Calculated properties

Compound	Symmetry	expt.	Theory	Lattice constant a [Å]	Lattice constant c [Å]
PdK₂C₂	P3̄m1	a = 5.109 Å (295 K, synchrotron powder diffraction)	DFT (LDA)	4.959	5.187